| Compound | Symmetry | Case | Functional | Remark | Result | measured |
|---|---|---|---|---|---|---|
| S phase (MgCuAl2) | - | Co_Cu, substituted fraction x = 1/8 | r2SCAN meta-GGA | - | average DOS within approximately ±0.4 eV of the Fermi level 0.297 states/eV per atom | - |
| Ba3SrMo4O16 | P1 | F_O (site 16 of 16), substituted fraction x = 1/32 | DFT (PBEsol) | - | net magnetic moment of the simulation cell (spin only) 1 μB; maximum local spin moment 0.351 μB | - |
| Ta2WSi6 | C222 | - | DFT (PBE) | doubtful: it includes the strain energy of another functional's geometry | heat of formation -0.4 eV/atom | - |
| Ti2CN | P4/mmm | (110) surface, 8.6 Å film | MACE-MPA-0 (machine-learned potential) | - | surface energy σ 2.0 J m-2 | - |
| InAl2P3 | P3m1 | sheet, 2 layers | DFT (PBEsol) | - | average DOS within approximately ±0.2 eV of the Fermi level 0.473 states/eV per atom | - |
| MoSSe | P-3m1 | 2D sheet, 2-layer stack | PBE+D3(BJ) | - | conduction band minimum below the vacuum level 4.6 eV | - |
| Ni3Sn-type ZrNi3 | - | V_Zr^×, 24-atom simulation cell, Ni-rich chemical potentials | r2SCAN meta-GGA | - | energy of formation 3.5 eV | - |
| Sb2S3 | Pnma | - | r2SCAN+D4 | - | calculated energy band gap 1.3 eV | band gap = 1.72 eV (stibnite) |
| CdPO3 | - | 2D sheet | DFT (PBEsol) | - | conduction band minimum below the vacuum level 6.0 eV | - |
| ZrVCoSi2 | I-4m2 | - | PET-OMat-S (machine-learned potential) | - | B0 159 GPa | - |
| ZnI2O6 | P3 | 2D sheet, 2-layer stack | PBE+D3(BJ) | doubtful | calculated smallest direct gap 3.159 eV | - |
| GaAl5N6 | P3m1 | neutral Al vacancy (site 1 of 5), 48-atom cell, from the pure elements | SevenNet-0 (machine-learned potential) | - | energy of formation 8.6 eV | - |
| K2AlF5 | P4/mmm | - | DFT (PBEsol) | - | elastic stiffness constant C44 12.04 GPa; VRH Poisson's ratio 0.272; longitudinal wave velocity of the polycrystalline aggregate 4.428 km/s; polycrystalline transverse sound velocity 2.480 km/s; Debye temperature from elastic constants 325.2 K | - |
| LaPtInSi2 | Pmm2 | Ge_Si (site 3 of 4), x_Ge = 12.5% | rev-vdW-DF2 | - | average DOS within approximately ±0.4 eV of the Fermi level 0.337 states/eV per atom | - |
| tetragonal BiOI | P4/nmm | sheet, 2 layers | optB88-vdW | - | calculated smallest direct gap 1.889 eV | bulk BiOI (P4/nmm): smallest direct gap = 1.94 eV (298 K, optical absorption) |
| In4N2PAs | I-42m | neutral P-on-As antisite, 32-atom cell | r2SCAN meta-GGA | - | calculated HOMO-LUMO energy gap ΔEHL 0.000 eV | - |
| TaNbN2 | Cm | neutral Nb vacancy (site 1 of 2), 24-atom cell, from the pure elements | PET-OMAD-S (machine-learned potential) | - | energy of formation 2.6 eV | - |
| PdPtTe2 | R3m | Pt_Te^× (next to 3 Pd), 28-atom cell, μi = μi(pure element) | rev-vdW-DF2 | - | energy of formation 1.8 eV | - |
| demicheleite-(Cl) (BiSCl) | - | - | r2SCAN+D3(BJ) | - | heat of formation -0.8 eV/atom | formation enthalpy = -207.5 kJ/mol (powder, 298 K, decomposition pressure measurements) |
| Pt8SiGe3 | P4/mmm | - | DFT (PBE) | - | density ρ 14.92 g/cc; average nearest-neighbor distance 2.514 angstrom; cell parameter a 5.657 angstrom; unit cell dimension c 6.282 angstrom; mean nearest-neighbour (NN) distance of silicon for a coordination number of 8 2.500 angstrom; mean nearest-neighbour (NN) distance of germanium for a coordination number of 8 2.558 angstrom | - |
| Sn2S3Te | Ima2 | V_S^× (site 2 of 2), simulation box of 24 atoms | r2SCAN meta-GGA | doubtful: the average over energy may be far from the value at the Fermi level itself, and can even change the other way | average DOS within approximately ±0.4 eV of the Fermi level 0.121 states/eV per atom | - |
| Mg3CdO4 | Pm-3m | - | DFT (PBEsol) | - | density ρ 4.875 g/cc; average nearest-neighbor distance 2.198 angstrom; cell parameter a 4.396 angstrom; mean nearest-neighbour (NN) distance of cadmium for a coordination number of 6 2.198 angstrom; mean nearest-neighbour (NN) distance of magnesium for a coordination number of 6 2.198 angstrom | - |
| HfTaC2 | P4/mmm | B_C (next to 2 Hf and 4 Ta), substituted fraction x = 1/16 | PET-OMat-S (machine-learned potential) | - | ΔE_sub 0.2 eV | - |
| PbGeSSe | Pmn2_1 | - | revTPSS | doubtful: it includes the strain energy of another functional's geometry | heat of formation -0.4 eV/atom | - |
| SrCuP | P6_3/mmc | (11-20) surface plane, thickness t = 6.2 Å | DFT (PBE) | - | average nearest-neighbor distance 2.533 angstrom; film thickness t from the outermost nuclear positions 4.238 angstrom; shortest nearest-neighbor distance 2.263 angstrom | - |
| t-HfO2 | - | Si_Hf, 6.25% Si-doped, under +3% (001) epitaxial strain | PBE0@PBE | - | calculated widest DOS gap near the Fermi level EF 6.959 eV; calculated HOMO-LUMO energy gap ΔEHL 6.959 eV | undoped HfO2 (monoclinic, P21/c): band gap = 5.8 eV |
| MgAl | P2/m | (001) surface plane, thickness t = 15.1 Å | DFT (PBEsol) | - | surface energy σ 0.6 J m-2 | - |
| Zn3InAlO6 | R3m | Tl_Zn (site 1 of 3), substituted fraction x = 1/12 | DFT (PBEsol) | doubtful | net magnetic moment of the simulation cell (spin only) 0.123 μB; maximum local spin moment 0.017 μB | - |
| TiWSi4 | Amm2 | - | DFT (PBEsol) | - | volume per atom 14 Å³ per atom | - |
| D03 FeCo3 | - | - | MACE-MPA-0 (machine-learned potential) | - | volume per atom 11 Å³ per atom | - |
| Ag2TaSbO6 | R-3 | - | DFT (PBE) | - | relative permittivity εr (electronic contribution, averaged over directions) 5.868; polarization-averaged long-wavelength refractive index 2.422 | - |
| SnZnSe2 | R3m | - | PET-MAD-S 1.6+D3(BJ) (machine-learned potential) | - | heat of formation -0.5 eV/atom | - |